Simulation summary

rocksalt sodium bromide; PBE0; maximum Gamma-point phonon wavenumber with the LO-TO correction 202 cm-1; LO phonon frequency at Γ 202 cm-1 [experiment: zone-centre LO phonon = 209 cm⁻¹ (infrared reflectivity oscillator fit)]
B1 cesium hydride; BEEF-vdW; K$_0$ 9 GPa [experiment: bulk modulus = 8 GPa (powder, high-pressure X-ray diffraction)]
barium samarium indium selenide (Ba$_2$SmInSe$_5$) in Cmc2$_1$; rVV10; a-axis lattice constant 4.356 Å; unit-cell parameter b 19.151 Å; cell length c 13.446 Å [experiment: a = 4.287, b = 18.805, c = 13.25 Å (153 K, diffraction, on the paper's own axes)]
BaI$_4$O$_{12}$Pd in P1, based on the r2SCAN crystal structure; LC-ωPBE; calculated lowest direct bandgap 9.63 eV [experiment: band gap = 1.97 eV (UV-vis diffuse reflectance)]
Bi4O3(BO3)2 in P21/c; PBE0; calculated lowest direct bandgap 4.80 eV [experiment: band gap = 3.02 eV]
lithium barium fluoride in Pm$\bar{3}$m; revPBE+D3; formation enthalpy -3.51 eV/atom
Br$_6$TeTl$_2$ in P4/mnc; RPBE (remark: it relaxed far from the starting structure); formation enthalpy -0.65 eV/atom
rocksalt yttrium mononitride in Fm$\bar{3}$m; r²SCAN+rVV10; formation enthalpy -2.04 eV/atom [experiment: formation enthalpy = -71.5 kcal/mol (fcc, 298 K)]